K2WCl6 (space group Fm-3m), +1% biaxial strain in the (001) plane
functional: LDA
DOS near EF (about ±0.2 eV): 1.101 states/eV per atom

Au3InSb (space group P2/m), -1.5% uniaxial strain along [001]
functional: PBEsol
DOS near EF (about ±0.2 eV): 0.358 states/eV per atom
σ (uniaxial, tension positive): -0.878 GPa

L12 TiAl3
functional: r²SCAN
DOS near EF (about ±0.2 eV): 0.540 states/eV per atom
Hill shear modulus: 79.01 GPa
VRH-averaged elastic modulus E: 193.2 GPa
energy relative to the I4/mmm phase: 22.87 meV/atom
polycrystalline Poisson's ratio ν (Hill average): 0.223
longitudinal sound speed in the polycrystalline material: 8.005 km s⁻¹
experimental value: TiAl3 (tI8, I4/mmm): shear modulus 93 GPa (polycrystal, average of single-crystal constants); TiAl3 (I4/mmm): Young's modulus 220 GPa (nanoindentation), Poisson's ratio 0.196 (ultrasonic pulse echo)

Se (space group C2/m), at 4.5 GPa
functional: PBE+D3(BJ)
remark: doubtful
DOS near EF (about ±0.2 eV): 0.147 states/eV per atom

WTiO4 (space group Cmmm), -1% uniaxial strain along [100]
functional: PBE
DOS near EF (about ±0.2 eV): 0.622 states/eV per atom
elastic strain energy: 1.793 meV/atom
σ (uniaxial, tension positive): -4.881 GPa

NbCrGe (space group P-62m)
functional: PW91
DOS near EF (about ±0.2 eV): 0.555 states/eV per atom

NiAs-type CoAs
functional: LDA
DOS near EF (about ±0.2 eV): 0.645 states/eV per atom
mean magnitude of the group velocity on the Fermi surface: 4.797 10⁵ m/s

CoNi3Si4 (space group Pm), +2% uniaxial strain along [010]
functional: PBE
DOS near EF (about ±0.2 eV): 0.293 states/eV per atom
σ (uniaxial, tension positive): 0.668 GPa

RuCu3 (space group P4/mmm)
functional: PBEsol
DOS near EF (about ±0.2 eV): 0.799 states/eV per atom
mean magnitude of the group velocity on the Fermi surface: 4.259 10⁵ m/s

Hg2AsCl (space group R3m)
functional: r2SCAN+rVV10
DOS near EF (about ±0.2 eV): 0.149 states/eV per atom

NbAl (space group Cmmm)
functional: r²SCAN
DOS near EF (about ±0.2 eV): 0.400 states/eV per atom
mean magnitude of the group velocity on the Fermi surface: 6.010 10⁵ m/s
Hill shear modulus: 72.97 GPa
VRH-averaged elastic modulus E: 189.1 GPa
polycrystalline Poisson's ratio ν (Hill average): 0.295
longitudinal sound speed in the polycrystalline material: 6.484 km s⁻¹

Pt2Ir2SiGe3 (space group Pm), on the lattice of Pt2Ni2SiGe3
functional: PBEsol
DOS near EF (about ±0.2 eV): 0.152 states/eV per atom

TaMoSeTe3, sheet, +2% uniaxial strain in its plane, at right angles to a shortest lattice vector, other dimensions held
functional: rev-vdW-DF2
DOS near EF (about ±0.2 eV): 0.750 states/eV per atom
elastic strain energy: 3.422 meV/atom
σ2D (uniaxial, tensile positive): 1.507 N/m

LaNi2 (space group P6/mmm)
functional: PBEsol
DOS near EF (about ±0.2 eV): 1.108 states/eV per atom
mean magnitude of the group velocity on the Fermi surface: 2.178 10⁵ m/s

VTaSi2 (space group Pmmm)
functional: PBEsol
DOS near EF (about ±0.2 eV): 0.593 states/eV per atom
mean magnitude of the group velocity on the Fermi surface: 5.247 10⁵ m/s

TaWCP (space group P3m1)
functional: rev-vdW-DF2
DOS near EF (about ±0.2 eV): 0.925 states/eV per atom
mean magnitude of the group velocity on the Fermi surface: 2.670 10⁵ m/s

Ba2RuNbO6 (space group Fm-3m)
functional: LDA
DOS near EF (about ±0.2 eV): 0.390 states/eV per atom
spin polarisation in the vicinity of the Fermi level: -60.68 %
largest on-site spin moment: 0.745 μB

CoNiPI (space group P3m1), on the lattice of CoNiPBr
functional: LDA
DOS near EF (about ±0.2 eV): 0.838 states/eV per atom
mean magnitude of the group velocity on the Fermi surface: 2.872 10⁵ m/s
spin polarisation in the vicinity of the Fermi level: -17.79 %
largest on-site spin moment: 1.307 μB

Nb4ZnPbC2 (space group P-6m2)
functional: PBEsol
DOS near EF (about ±0.2 eV): 0.494 states/eV per atom

CoPdSi2 (space group P21)
functional: LDA
DOS near EF (about ±0.2 eV): 0.429 states/eV per atom

Pt2Ge (space group P63/mmc)
functional: PBEsol
DOS near EF (about ±0.2 eV): 0.546 states/eV per atom

Pd5InAs (space group P4/mmm)
functional: PBE
DOS near EF (about ±0.2 eV): 0.180 states/eV per atom

InGa2SbBi2 (space group P3m1)
functional: r²SCAN
DOS near EF (about ±0.2 eV): 0.045 states/eV per atom

NiIn2SnO6 (space group P-6m2)
functional: PBE+U
DOS near EF (about ±0.2 eV): 0.125 states/eV per atom